At the OFR2 level, orthorhombic Zn2Mg2STe3 [#25] (+2% uniaxial strain along [100]) shows a strain energy of 1.766 meV/atom and a σ (uniaxial, tension positive) of 0.980 GPa. According to mBEEF, AlGaPBi [Cc] (remark: doubtful: it includes the strain energy of another functional's geometry) has an E_f of -0.24 eV/atom. According to r2SCAN, Rb2MoO2S2 [C2/c] (remark: without LO-TO splitting) has a highest optical phonon frequency at Γ of 884 cm⁻¹. According to r2SCAN, Ti2Ta2Ru [I4/mmm] (on the lattice of Ti2Mo2Ru) has a minimum optical phonon frequency ω_min at the Γ point (imaginary modes negative) of 108.5 cm⁻¹. According to vdW-DF-C09, Na2Al2Po3Te [Fmm2] has a theoretical energy band gap of 0.87 eV. At the rev-vdW-DF2 level, rhombohedral AlIn4N4Sb [#160] shows an average DOS within approximately ±0.2 eV of the Fermi level of 0.159 states/eV per atom. At the HSE06 level, cuprite (cuprous oxide) (+3% biaxial strain in the (110) plane) shows a theoretical minimum vertical band gap of 1.892 eV. Measurements on unstrained Cu2O (cuprite, Pn-3m) find a band gap of 2.17 eV. At the PBEsol level, BaLiN [I4mm] shows a directionally averaged hole effective mass (harmonic mean) of 0.700 m_e. According to LDA, tetragonal SnHfSi2O8 [#119] has an E_f of -3.08 eV/atom. According to r2SCAN, monoclinic AuLaSe2 [#12] (-2% biaxial strain in the (001) plane) has a minimum optical phonon frequency ω_min at the Γ point (imaginary modes negative) of 41.21 cm⁻¹, an ε_∞ (isotropic average) of 7.118 and a n_avg (long-wavelength limit, mean over directions) of 2.668. According to HSE06, tetragonal BeNaP [#129] has a volume of 15.6 Å³ per atom. At the PET-OMat-S (machine-learned potential) level, tetragonal AlInCaSe4 [#82] shows a Hill shear modulus of 9.04 GPa, an E_Hill of 23.56 GPa, an elastic modulus C11 of 41.77 GPa, an elastic modulus C12 of 15.94 GPa, an elastic modulus C13 of 17.37 GPa and an elastic modulus C33 of 17.26 GPa. At the PBEsol level, tetragonal chromium(II) oxide [#131] (remark: not the ground state) shows a lattice constant a of 2.960 Å, a c lattice constant of 5.097 Å, a density of 5.056 g/cm^3 and an average nearest-neighbor distance ⟨d_NN⟩ of 1.953 Å. At the r²SCAN0 level, tetragonal Ba4AsBiO [#107] shows a theoretical energy band gap of 2.06 eV. At the PBEsol level, rhombohedral Cd4SeTe3 [#166] shows an average DOS within approximately ±0.2 eV of the Fermi level of 0.432 states/eV per atom. According to PET-OMAD-S (machine-learned potential), C [Fd-3m] (-2.4% biaxial strain in the (110) plane) has a directionally averaged lattice thermal conductivity κ_L at 300 K of 2450 W/(m K) and an average lattice thermal conductivity of the isotopically pure crystal at 300 K of 3186 W/(m K). In experiments on unstrained C (diamond, Fd-3m), the thermal conductivity is 2000 W/(m K) (type I). According to r2SCAN, monoclinic NbTaLu4K2O12 [#8] has an E_f of -3.30 eV/atom. According to rVV10, Ca2In2S5 [P-3m1] (-1.6% biaxial strain in the (0001) plane) has a theoretical energy band gap of 0.58 eV. According to r2SCAN, triclinic Bi2ScSbS6 [#1] has a volume of 26.5 Å³ per atom. According to MACE-MPA-0 (machine-learned potential), hexagonal Mg3BaSe4 [#194] has a minimum optical phonon frequency ω_min at the Γ point (imaginary modes negative) of 29.75 cm⁻¹. At the PBEsol level, tetragonal HfY2P3 [#139] shows an intrinsic resistivity at 300 K of 19.9 micro-ohm cm. At the SCAN level, tetragonal V2TiSi2 [#127] shows an average DOS within approximately ±0.2 eV of the Fermi level of 0.334 states/eV per atom. At the PET-OMat-S (machine-learned potential) level, trigonal CrTaC [#156] (+1.5% biaxial strain in the (11-20) plane) (remark: without LO-TO splitting) shows a highest optical phonon frequency at Γ of 639 cm⁻¹. At the optB88-vdW level, Ni2AgIn3 [Cmmm] shows an average DOS within approximately ±0.2 eV of the Fermi level of 0.510 states/eV per atom.